DFT results

Co₃NiC₂ (Pm)
functional: PBEsol
calculated band gap: 0.00 eV

In₂GeSiO₇ (Cm)
functional: PBE
electron band mass: 0.30 m_e

ordered SrZr₀.₅Hf₀.₅O₃ (Pmm2)
functional: MACE-MPA-0 (machine-learned potential)
volume per atom: 14.6 A^3/atom

Sr2ZrSnO6 (I4/m)
functional: r2SCAN
volumetric mass density: 5.855 g/cc
average nearest-neighbor distance: 2.174 Å
lattice constant a: 5.743 Å
lattice constant c: 8.277 Å
mean Zr-site bond distance (CN = 6): 2.084 Å

ordered Ga₀.₅In₀.₂₅Al₀.₂₅P (P3m1), P3m1 ordered phase, 30% dissimilar pairs
functional: PBEsol
formation energy per atom: -0.36 eV atom⁻¹

Zn₃SSeTe (P3m1)
functional: PET-MAD-S 1.6 (machine-learned potential)
formation energy per atom: -0.78 eV atom⁻¹

ordered In₀.₅Ga₀.₅P₀.₅As₀.₅ (P3m1), ε_biax = +3% in the (0001) plane, all other strains zero
functional: SevenNet-l3i5 (machine-learned potential)
strain energy per atom: 17.91 meV/atom
half-trace of the in-plane stress tensor (compression negative): 3.548 GPa

Tl2Te5 (I4/m), +1.6% biaxial strain in the (110) plane
functional: PBE
remark: doubtful: the k-points may have missed a band edge, or a crossing of bands
calculated band gap: 0.26 eV

W8CoPdSi2 (P422)
functional: SevenNet-0 (machine-learned potential)
volume per atom: 14.9 A^3/atom

CuNbO₃ (R3̄c), uniaxial strain ε = -1% along [112̄0]
functional: PBE
volume per atom: 11.3 A^3/atom
measured: unstrained CuNbO3 (C2/m): volume 13.54 Å³/atom (diffraction)

hafnium ditelluride (P3̄m1)
functional: optB88-vdW
remark: without LO-TO splitting
highest Γ-point phonon frequency: 174 cm-1

HfFe₃ (R3̄m)
functional: LDA
remark: doubtful: it includes the strain energy of another functional's geometry
formation energy per atom: 0.01 eV atom⁻¹

SiTeO₄ (Cmmm)
functional: PBEsol
remark: without LO-TO splitting
highest Γ-point phonon frequency: 752 cm-1

ordered Hf₀.₅Ti₀.₅O₂ (Pc)
functional: PBEsol
formation energy per atom: -3.37 eV atom⁻¹
measured: HfTiO4 (orthorhombic alpha-PbO2 type, disordered, Pbcn): formation enthalpy -2034 kJ/mol (powder, 298 K, oxide-melt solution calorimetry with tabulated oxide enthalpies)

cobalt aluminide (P3̄m1)
functional: PBE
density of states N(E) averaged over approximately E_F ± 0.2 eV: 0.825 states/eV per atom
spin polarisation of the electronic states near the Fermi level: -47.92 %
largest local magnetic moment (spin contribution): 1.839 μB

CuTiS₂ (R3̄m), at the lattice parameters of CuCrS₂
functional: PBEsol
density of states N(E) averaged over approximately E_F ± 0.4 eV: 0.537 states/eV per atom